First-principles data

At the AM05 level, the (010) surface plane of NiCo (space group No. 62) (7.9 Å thick layer) shows an electronic density of states near the Fermi level (within about 0.2 eV) of 1.189 states/eV per atom, an electron spin polarization in an energy window around EF of -75.07 % and a largest atomic spin magnetic moment of 1.778 μB.
According to r2SCAN, the point defect Sn_Al (3-fold site) in Al5InSr4Ba (space group No. 187) (substituted fraction x = 1/20) has an electronic density of states near the Fermi level (within about 0.4 eV) of 0.536 states/eV per atom.
According to HSE06, the point defect Na_Sr in Al4SrO7 (space group No. 15) (substituted fraction x = 1/4) has a computed largest energy gap near the Fermi level of 4.010 eV, a computed energy gap between occupied and unoccupied states of 1.912 eV, a total magnetic moment per cell of 1 μB and a largest atomic spin magnetic moment of 0.589 μB. Experiment gives Al4SrO7 (C2/c) an optical gap of 5.11 eV (powder, doped with 15% Dy3+, combustion synthesis, UV absorption).
According to vdW-DF2, a sheet of Ge3As2P (space group No. 12) (2L) has a computed Eg of 1.0 eV.
At the PBEsol level, Cd substituting for Cu in Hf6PdCu (space group C2/m) (1 in 4) shows an electronic density of states near the Fermi level (within about 0.4 eV) of 0.833 states/eV per atom.
According to PBEsol, AlRuVTa (space group No. 216) (remark: doubtful: the moment doesn't fit the electron count, so bands are partly filled on this k-mesh) has an electronic density of states near the Fermi level (within about 0.4 eV) of 0.477 states/eV per atom, an electron spin polarization in an energy window around EF of -3.05 % and a largest atomic spin magnetic moment of 1.974 μB.
At the PBEsol level, the (010) surface plane of Mo2WVSi8 (space group No. 35) (3.9 Å thick layer) shows an E_surf of 2.6 J/m².
According to PBEsol, the (001) surface plane of YCa8 (space group No. 139) (8.2 Å thick layer) has a computed Eg of 0.0 eV.
According to r2SCAN, Ta3Ti2Si4 (space group No. 14) has an average volume per atom of 16 Å³/atom.
At the PBEsol level, a (10-10) film of Cr2Ti (thickness ≈ 8 Å) shows an electronic density of states near the Fermi level (within about 0.2 eV) of 1.146 states/eV per atom.
According to HSE12s, the (010) surface of CuCdGaS3 (space group Cm) (3.8 Å film) has a computed Eg^dir of 2.962 eV.
At the HSE06 level, 8H-ZnS shows a computed largest energy gap near the Fermi level of 3.296 eV and a computed energy gap between occupied and unoccupied states of 3.296 eV. Measurements on ZnS (P63mc) find a band gap of 3.83 eV (8H).
At the r2SCAN+rVV10 level, a sheet of NbS2 (space group No. 187) (2L) shows a work function Φ of 6.3 eV.
According to r2SCAN, the point defect Br_B in CuBC4N4 (space group No. 215) (substituted fraction x = 1/4) has a mean dopant-site bond length (CN = 4) of 2.484 Å and a change in average atomic volume of 13.59 %.
At the N12 level, a (001) film of Bi2Pd4Sr (thickness t ≈ 11 Å (ordered-cell indices)) shows an electronic density of states near the Fermi level (within about 0.2 eV) of 0.655 states/eV per atom.
According to SOGGA, Mo2Ti3Hf3N8 (space group No. 10) has an average volume per atom of 10 Å³/atom.
According to HSE06, the (100) surface plane of CuGdOSe (space group No. 129) (7.8 Å thick layer) has a largest atomic spin magnetic moment of 6.932 μB.
At the r2SCAN level, the point defect Ta_Mo (site 3 of 3) in Mo3WSe4Te4 (space group No. 25) (substituted fraction x = 1/6) (remark: doubtful: it includes the strain energy of another functional's geometry) shows an energy of substitution of -0.2 eV.
According to r2SCAN, cubic TaKO3 has a computed largest energy gap near the Fermi level of 2.584 eV and a computed energy gap between occupied and unoccupied states of 2.584 eV. As measured, TaKO3 (Pm-3m) has a band gap of 3.5 eV (powder, diffuse reflectance).
At the vdW-DF2 level, a neutral Al vacancy (next to 2 As and 2 P) in Al4PAs2Sb (space group Amm2) (32-atom cell) shows a computed largest energy gap near the Fermi level of 1.158 eV and a computed energy gap between occupied and unoccupied states of 0.000 eV.
According to HSE06, the point defect S_N (next to 3 Ta and 3 Ti) in W2TaTi2N5 (space group No. 156) (substituted fraction x = 1/20) has an electronic density of states near the Fermi level (within about 0.4 eV) of 0.308 states/eV per atom.
At the HSE12s level, the (110) surface plane of Cs2SeCl6 (space group No. 225) (3.6 Å thick layer) shows an ionization energy of 7.2 eV.
At the PET-OMat-S (machine-learned potential) level, FeCo2Ni2 (space group I4mm) shows a heat of formation of 0.0 eV/atom.
According to r2SCAN, Sn4Pt4Mn3Li (space group No. 215) has a density ρ of 9.922 g/cm³, a mean NN distance of 2.675 Å, a lattice parameter a of 6.204 Å, a mean interatomic distance between lithium and its 4 nearest neighbouring atoms of 2.723 Å and a mean interatomic distance between manganese and its 4 nearest neighbouring atoms of 2.675 Å.
According to r2SCAN, the (11-20) surface plane of TiKS2 (space group No. 160) (3.5 Å thick layer) (remark: doubtful: the cell's symmetry or starting geometry may have kept it from a lower structure) has an electronic density of states near the Fermi level (within about 0.2 eV) of 1.272 states/eV per atom.
At the r2SCAN+SOC level, the point defect Sn_In (site 2 of 3) in Al2GaIn3As6 (space group No. 8) (substituted fraction x = 1/9) (remark: doubtful: it includes the strain energy of another functional's geometry) shows an energy of substitution of 1.4 eV.
According to PBEsol, Zn substituting for Hg in Sr2HgO2Br2 (space group C2/m) (1 in 4) has a computed largest energy gap near the Fermi level of 3.331 eV and a computed energy gap between occupied and unoccupied states of 3.331 eV.
At the HSE06 level, the point defect Cu_i (q = 0) in ZnCd5SeTe5 (space group No. 8) (36 atoms/cell) shows a computed largest energy gap near the Fermi level of 1.121 eV and a computed energy gap between occupied and unoccupied states of 0.000 eV.
At the r2SCAN+D3(BJ) level, CdI2 (space group No. 164) shows a lattice parameter a of 4.257 Å.
At the HSE06 level, the point defect Se_N (next to 4 Hf, 1 Nb and 1 Zr) in NbZr3HfN5 (space group No. 107) (substituted fraction x = 1/25) (remark: doubtful) shows an energy of substitution of 4.4 eV.
At the HSE06 level, the (010) surface of Rh2AsBi (space group P21/c) (9.8 Å film) shows an electronic density of states near the Fermi level (within about 0.2 eV) of 0.194 states/eV per atom.
According to HSEsol, the (100) surface plane of Rb2SiH5F (space group No. 107) (5.7 Å thick layer) has a conduction band minimum below the vacuum level of 1.3 eV.